DFT results

1. triclinic NiAu<sub>4</sub>S<sub>3</sub> (space group P-1, #2): r2SCAN+rVV10 volume 18 Å³ per atom
2. Zn2OTe (space group Pna21): r2SCAN+rVV10 volume 18 Å³ per atom
3. AlB2-type CrB<sub>2</sub>: DFT (r2SCAN) volume 8 Å³ per atom [lab value: volume 7.82 Å³/atom (diffraction)]
4. hexagonal GdIBr (space group P6<sub>3</sub>mc, #186): r2SCAN+rVV10 volume 33 Å³ per atom
5. monoclinic AgAlTi<sub>2</sub>O<sub>6</sub> (space group C2/m, #12): DFT (r2SCAN) volume 11 Å³ per atom
6. rhombohedral NbMn<sub>4</sub>Ga<sub>2</sub>C<sub>3</sub> (space group R-3m, #166): DFT (r2SCAN) volume 11 Å³ per atom
7. cubic La<sub>3</sub>Sn (space group Pm-3n, #223): DFT (r2SCAN) volume 34 Å³ per atom [lab value: La3Sn (Pm-3m): volume 33.65 Å³/atom (diffraction)]
8. monoclinic Zn<sub>4</sub>PF<sub>5</sub> (space group P2, #3): r2SCAN+rVV10 volume 13 Å³ per atom
9. triclinic Ni<sub>2</sub>Mo<sub>3</sub>Cl<sub>14</sub> (space group P1, #1): r2SCAN+U+rVV10 volume 23 Å³ per atom
10. rhombohedral Fe<sub>4</sub>Be<sub>23</sub>B<sub>4</sub> (space group R-3m, #166): DFT (r2SCAN) volume 8 Å³ per atom
11. triclinic Mg<sub>3</sub>NbO<sub>5</sub> (space group P1, #1): DFT (r2SCAN) volume 10 Å³ per atom
12. orthorhombic CaPbCdSnTe<sub>4</sub> (space group Pmmm, #47): r2SCAN+rVV10 volume 31 Å³ per atom
13. monoclinic La<sub>3</sub>NbS<sub>5</sub> (space group P2<sub>1</sub>/m, #11): r2SCAN+rVV10 volume 24 Å³ per atom
14. monoclinic BiSc<sub>2</sub>AlTe<sub>5</sub> (space group Pm, #6): r2SCAN+rVV10 volume 31 Å³ per atom
15. cubic Nb<sub>5</sub>Co<sub>3</sub> (space group Im-3m, #229): DFT (r2SCAN) volume 15 Å³ per atom
16. ZrAs2O5 (space group P1): r2SCAN+rVV10 volume 13 Å³ per atom